First-principles data

We ran r²SCAN+rVV10 on La2AgCu (space group Amm2) and found that its electronic density of states near the Fermi level (within about 0.2 eV) is 0.854 states/eV per atom and its Fermi velocity averaged over the Fermi surface is 3.028 10⁵ m/s.
We ran r2SCAN on Be3ZnS3Se (space group R3m) and found that its min. optical phonon freq. at Γ (imag. as negative) is 70.93 cm⁻¹ and its basal-plane (⊥ c) lattice thermal conductivity at T = 300 K is 31.22 W/(m K).
When BSi2As (space group I-42d) is calculated with LDA, the elastic stiffness coefficient c44 is 106.0 GPa, the VRH Poisson's ratio is 0.202, the hardness (Vickers, empirical estimate) is 13.03 GPa, the isotropic aggregate V_P is 7.888 km/s, the transverse elastic wave velocity in the polycrystal is 4.818 km/s and the Debye temperature derived from elastic moduli is 630.7 K.
We ran MVS on GaAl2PSb2 (space group P3m1) and found that its conduction-band effective mass is 0.14 m₀.
When La3Zn2Si (space group P4/mmm) is calculated with PBEsol, the volume per atom is 24.8 Å^3/atom.
When Ba3SrNb2O9 (space group P-3m1) is calculated with HSE06+BSE, the binding energy E_b of the lowest-energy direct exciton is 0.733 eV, the spectral position of the lowest-energy bright exciton is 3.957 eV and the 589 nm refractive index with excitonic contributions included is 2.204.
When TaRu5 (space group P4/mmm) (on the lattice of TaCu5) is calculated with PBEsol, the calculated energy band gap is 0.00 eV.
We ran PBEsol+D3(BJ) on CuBS2 (space group I-42d) (+1.5% biaxial strain in the (100) plane) and found that its calculated energy band gap is 1.91 eV. Experiment gives CuBS2 (I-42d) an optical gap of 3.61 eV (at an unstated temperature, by diffuse reflectance, on a powder).
We ran r²SCAN+D3(BJ) on LaSeCl (space group Pmmn) and found that its directional harmonic mean hole mass ⟨1/m_h*⟩⁻¹ is 0.701 m₀.
We ran HSE06 on Ta3Ru (space group P4/mmm) (remark: doubtful: it includes the strain energy of another functional's geometry) and found that its formation energy from the elements is -0.40 eV atom⁻¹.
When IrTeBr (space group P3m1) is calculated with PET-MAD-S 1.6+D3(BJ) (machine-learned potential), the elastic stiffness coefficient c44 is 13.05 GPa and the VRH Poisson's ratio is 0.269.
When LaAlPb (space group I41md) is calculated with PBEsol, the density is 7.597 g cm⁻³, the average nearest-neighbor distance is 2.909 Å, the length of lattice vector a is 4.510 Å, the cell parameter along the c axis is 16.04 Å and the average nearest-neighbor distance at the 3-coordinate Pb site is 2.639 Å.
When Mg2TeS (space group P-4m2) is calculated with vdW-DF3-opt2, the volume per atom is 27.8 Å^3/atom.
We ran HSE06 on ZrTi5N6 (space group P4/mmm) and found that its volume per atom is 9.8 Å^3/atom.
We ran WC on Cr2PtAu5 (space group I4/mmm) and found that its electronic density of states near the Fermi level (within about 0.2 eV) is 0.540 states/eV per atom, its spin polarization P close to the Fermi level is 60.83 % and its largest atomic spin magnetic moment is 3.677 μ_B.
When Zr2TiSb (space group P4/mmm) is calculated with SCAN+rVV10, the electronic density of states near the Fermi level (within about 0.2 eV) is 1.037 states/eV per atom and the Fermi velocity averaged over the Fermi surface is 3.379 10⁵ m/s.
We ran r2SCAN on ZrAgAl (space group P-6m2) (+1.5% uniaxial strain parallel to [0001]) and found that its electronic density of states near the Fermi level (within about 0.2 eV) is 0.558 states/eV per atom, its Fermi velocity averaged over the Fermi surface is 4.273 10⁵ m/s, its elastic strain energy is 1.165 meV per atom and its stress along the uniaxial loading direction (positive for tension) is 1.542 GPa.
When BeZnGe2As4 (space group I-4) (-0.5% uniaxial strain parallel to [110]) is calculated with HSE06, the length of lattice vector a is 5.525 Å, the cell parameter along the c axis is 11.08 Å, the density is 5.098 g cm⁻³, the average nearest-neighbor distance is 2.333 Å, the shortest As nearest-neighbour distance is 2.269 Å and the longest As–neighbour distance in the first coordination sphere is 2.451 Å.
We ran HSE06 on ScZrRhCu (space group F-43m) (biaxial ε_∥ = +2.25%, (001) plane) and found that its calculated energy band gap is 0.00 eV.
When TiPt2In (space group Fm-3m) (constrained to the TiNi2In lattice) is calculated with GAM, the electronic density of states near the Fermi level (within about 0.2 eV) is 0.807 states/eV per atom and the Fermi velocity averaged over the Fermi surface is 3.388 10⁵ m/s.
We ran LDA on CaCu2As2 (space group I4/mmm) and found that its electronic density of states near the Fermi level (within about 0.2 eV) is 0.375 states/eV per atom.
We ran MACE-MPA-0 (machine-learned potential) on SrLi2SiTe4 (space group I-42m) (biaxial ε_∥ = +1.6%, (001) plane) (remark: without LO-TO splitting) and found that its highest-frequency Γ mode without LO–TO splitting is 315 cm⁻¹.
When Ti2Ni2InBi (space group I-42d) is calculated with r2SCAN, the directional harmonic mean hole mass ⟨1/m_h*⟩⁻¹ is 0.851 m₀ and the highest Γ-point phonon frequency of the simulation cell is 251.5 cm⁻¹.
We ran r²SCAN+rVV10 on WMo3S6Te2 (space group P3m1) (+2.4% biaxial strain in the (0001) plane) and found that its min. optical phonon freq. at Γ (imag. as negative) is 17.19 cm⁻¹.
We ran LDA on ScTaO2 (space group R3m) and found that its electronic density of states near the Fermi level (within about 0.2 eV) is 0.320 states/eV per atom and its Fermi velocity averaged over the Fermi surface is 3.304 10⁵ m/s.
When MgRh2Si (space group P4/mmm) is calculated with PBEsol, the min. optical phonon freq. at Γ (imag. as negative) is 105.1 cm⁻¹.
We ran PBEsol on SrTi2Ir3 (space group P4/mmm) (constrained to the LaTi2Ir3 lattice) (remark: without LO-TO splitting) and found that its highest-frequency Γ mode without LO–TO splitting is 329 cm⁻¹.
We ran HSE06+BSE on RbY2InS4 (space group P-6m2) (biaxial ε_∥ = +2%, (11-20) plane) and found that its binding energy E_b of the lowest-energy direct exciton is 0.395 eV, its spectral position of the lowest-energy bright exciton is 2.634 eV and its 589 nm refractive index with excitonic contributions included is 2.822.
We ran PET-MAD-S 1.6+D3(BJ) (machine-learned potential) on 3R-MoSe2 (space group R3m) (+1.5% uniaxial strain along [1-100]) (remark: without LO-TO splitting) and found that its highest-frequency Γ mode without LO–TO splitting is 352 cm⁻¹. Experiment gives MoSe2 (2H, P63/mmc) a highest zone-centre phonon of 353 cm⁻¹ (few layers, film, 2 layers, 300 K, confocal Raman).
We ran HSE12s+SOC on SrYAgTe3 (space group Cmcm) and found that its calculated energy band gap is 1.17 eV.
When In6AsP2Sb3 (space group C2/m) is calculated with PET-OMAD-S (machine-learned potential), the formation energy from the elements is -0.02 eV atom⁻¹.
When Pt2AlGaGe2 (space group P-4m2) is calculated with PBEsol, the electronic density of states near the Fermi level (within about 0.4 eV) is 0.308 states/eV per atom and the mixing enthalpy with respect to F-43m PtAlGe and F-43m PtGaGe is 0.181 meV per atom.